Task: estimate the LDA (VWN) result for indium monosulfide in P6_3/mmc, No. 194 (started as P63/mmc).
Answer: theoretical smallest direct gap 0.516 eV
Experiment gives InS (orthorhombic, Pnnm) a smallest direct gap of 2.58 eV (single crystal, 10 K, optical absorption).

Task: estimate the PBE0 result for Pb3HfTi2O9 in P4/mmm, No. 123.
Answer: theoretical smallest direct gap 3.764 eV

Task: estimate the DFT (PBE) result for Li3ScAs2Mo2O14 in P-1.
Answer: theoretical smallest direct gap 2.902 eV

Task: estimate the DFT (PBEsol) result for cassiterite (tin dioxide) (+1.2% biaxial strain in the (001) plane).
Answer: theoretical smallest direct gap 0.777 eV
As measured, SnO2 (P42/mnm) has a band gap of 3.7 eV (n-type).